First-principles data

Compound	Symmetry	Case	expt.	Method	Remark	Result
NaBr	P63/mmc, #194	started as P-62m	NaBr (Fm-3m): volume 26.65 Å³/atom (305 K, diffraction)	DFT-PBE	-	volume 28.2 Å³ per atom
In3GaSe2S2	P3m1, #156	-	-	PET-OMat-S+D3(BJ) (machine-learned potential)	-	formation energy -0.53 eV per atom
BaZn2PAs	P3m1, #156	-	-	MACE-MPA-0 (machine-learned potential)	without LO-TO splitting	highest zone-center phonon 248 cm⁻¹
Mg2ZnPb2	P2/c, #13	on the lattice of Mg2ZnSn2	-	DFT-PBEsol	doubtful	density of states within about 0.2 eV of the Fermi level 0.432 states/eV per atom
TbFe3Ge9	R32, #155	-	-	DFT-PBE	-	lattice constant a 7.421 Å; lattice constant c 27.31 Å
Sc3Ga2AlN6	Cm, #8	at 8 GPa	-	HSEsol	-	computed band gap 3.16 eV
Au2CuInSn4	Pmn21	at 1 GPa	-	PET-MAD-S 1.6 (machine-learned potential)	-	volume 22.9 Å³ per atom
InGaAlSb3	Imm2, #44	+2% biaxial strain in the (100) plane	-	DFT-PBEsol	-	lowest optical phonon at the zone centre (negative if imaginary) 43.04 cm⁻¹
PdNiSi2	Pmc21, #26	-	-	PET-OMat-S (machine-learned potential)	-	volume 13.5 Å³ per atom
KLiMn3O6	C2	at 8 GPa	-	SevenNet-0 (machine-learned potential)	-	volume 11.4 Å³ per atom
HgZnSe2	R3m	-	-	AM05	doubtful: so small a gap may close between the k-points	computed band gap 0.04 eV
FePtB	Fmmm	on the lattice of FeCoB	-	DFT-PBE	-	magnetic moment 0.56 μB per atom
CsPbCl3	I4/mcm, #140	-	CsPbCl3 (cubic perovskite, Pm-3m): density 4.168 g/cm³ (323 K, X-ray density)	DFT-PBEsol	-	density 4.322 g/cm³; mean distance to the nearest neighbour 2.970 Å; lattice constant a 7.767 Å; lattice constant c 11.37 Å; shortest distance from Pb to another atom 2.834 Å
IrCu2	P-3m1, #164	-4.5% biaxial strain in the (0001) plane, other dimensions held	-	DFT-PBE	-	lowest optical phonon at the zone centre (negative if imaginary) 90.96 cm⁻¹
GeSiN2O	Cc, #9	+2% uniaxial strain along [010]	-	DFT-PBEsol	-	lowest optical phonon at the zone centre (negative if imaginary) 161.4 cm⁻¹; mean electronic relative permittivity 3.703; long-wavelength refractive index (mean over directions) 1.924
Ru2Co3Ni5	P-6m2, #187	-	-	SevenNet-0 (machine-learned potential)	-	elastic constant C44 46.43 GPa; Poisson's ratio (Hill average) 0.390; longitudinal speed of sound in a polycrystal 5.542 km/s; transverse speed of sound in a polycrystal 2.356 km/s; elastic Debye temperature 350.1 K
ScFeRh	Imma, #74	-3% biaxial strain in the (001) plane	-	DFT-PBE	doubtful	energy relative to the unstrained cell 19.22 meV/atom
TaV2RuCN3	P3m1, #156	-	-	DFT-PBE	-	volume 9.7 Å³ per atom
Ir2PtCoSi4	Pm, #6	-	-	SevenNet-l3i5 (machine-learned potential)	-	shear modulus (Hill average) 40.26 GPa; Young's modulus (Hill average) 111.9 GPa
L10 PdPt	-	-	-	CHGNet 0.3.0 (machine-learned potential)	without LO-TO splitting	highest zone-center phonon 143 cm⁻¹
MgO	-	-	band gap 7.6 eV	DFT-PBE	-	computed band gap 4.49 eV
NbReS4	P-6m2	-	-	PBE+D3(BJ)	-	formation energy -0.82 eV per atom
CaY2CrO6	R-3, #148	-2% biaxial strain in the (0001) plane	-	AM05	-	magnetic moment 0.20 μB per atom
zinc-blende GaN	F-43m	+3% biaxial strain in the (110) plane, other dimensions held	unstrained GaN (zincblende, F-43m): electron mass 0.15 m_e	DFT (LDA)	-	electron effective mass 0.13 electron masses